Simulation summary

* Na2ScInS4 (space group #10): r²SCAN+rVV10 B_0 57 GPa
* LiAg3Ge2O6 (space group #193): r²SCAN B_0 141 GPa
* Pr2Te3O12 (space group #164): r²SCAN B_0 113 GPa
* Ca2Hg3CdO6 (space group #164): r²SCAN B_0 82 GPa
* ZrTaSi3S (space group #63): r²SCAN B_0 150 GPa
* Sc5As2Se (space group #129): r²SCAN B_0 87 GPa
* Pd2Cu10AgAu11 (space group #99): r²SCAN B_0 155 GPa
* Cs3Pd3In4Ga (space group P-6m2): r²SCAN+rVV10 B_0 11 GPa
* TlAuS2 (space group Pmna): r²SCAN B_0 28 GPa
* Nb2VO3 (space group #123): r²SCAN B_0 243 GPa
* Hf3SeS (space group #129): r²SCAN+D4 B_0 74 GPa
* Ba2NiF6 (space group #139): r²SCAN+U+rVV10 B_0 73 GPa
* CCTO (CCTO): r²SCAN+U B_0 227 GPa; vs observed: bulk modulus 212 GPa (powder, energy-dispersive X-ray diffraction to 46 GPa at room temperature)
* WC-type MoN (space group P-6m2): r²SCAN B_0 371 GPa; vs observed: MoN (P63mc): bulk modulus 360 GPa (polycrystal, ultrasonic velocities)
* NaNiVO4 (space group #91): r²SCAN B_0 134 GPa
* CoCrO3 (space group #161): r²SCAN B_0 253 GPa
* beta-HgS (space group F-43m): r²SCAN+rVV10 B_0 62 GPa; vs observed: HgS (cinnabar): bulk modulus 19.4 GPa (isothermal, powder XRD)
* Ni(BF4)F (space group #85): r²SCAN+U+rVV10 B_0 55 GPa
* Al23O7 (space group #156): r²SCAN+rVV10 B_0 119 GPa
* Bi2Pt2RhTe4 (space group #164): r²SCAN+rVV10 B_0 59 GPa
* Ta2Nb3Re5 (space group P4/mmm): r²SCAN B_0 287 GPa
* La2Rh4Pb3 (space group #64): r²SCAN+rVV10 B_0 115 GPa
* LiGdAg7Hg16Ga7S32 (space group #111): r²SCAN B_0 57 GPa
* HfSn2O6 (space group #65): r²SCAN B_0 213 GPa